Simulation summary

chalcopyrite CuBSe$_{2}$ by HSE06, on the structure from r2SCANh, of the electrons alone, at long wavelengths → n$_{HSE06}$ 2.790, birefringence Δn calculated with HSE06 0.028
Ag$_{3}$Sb (Fm$\bar{3}$m, cubic) by r2SCAN → cell volume per atom 19.8 A^3/atom [measured: Ag3Sb (Pmm2): volume 18.69 Å³/atom (diffraction)]
Hf$_{2}$Ge (I4/mcm, tetragonal) by r2SCAN → rms Fermi velocity 5.09 10⁵ m/s
CuIn$_{2}$Se$_{4}$ (I$\bar{4}$, tetragonal) by r2SCAN+rVV10 → G-modulus 14 GPa, Young's modulus (Y) 37 GPa
La$_{2}$OS$_{2}$ (P2$_{1}$/c, monoclinic) by r2SCAN, from the elastic constants → compressional wave speed in the polycrystal 4.97 km s⁻¹, polycrystalline transverse sound velocity 2.63 km s⁻¹, Debye temperature θ$_{D}$ calculated from elastic constants 307 K
In$_{2}$Sb$_{2}$Se$_{5}$ (0001) (P$\bar{3}$m1, trigonal) by r2SCAN+rVV10 → E$_{surf}$ 0.16 J/m2
Sc$_{6}$TeO$_{12}$ (R$\bar{3}$, rhombohedral) by r2SCAN → static dielectric constant ε$_{0}$ 17.8
Ti3MoB4 (Pm) by r2SCAN → signed spin polarisation of the current (majority +, minority −) 0.00 %, minimum directional plasma frequency 2.59 eV, largest principal value of the plasma frequency tensor 4.81 eV, electron mean free path–resistivity product λρ_0 14.9 10⁻¹⁶ Ω m², ρλ along the best axis 8.6 10⁻¹⁶ Ω m², ρλ along the worst axis 27.4 10⁻¹⁶ Ω m²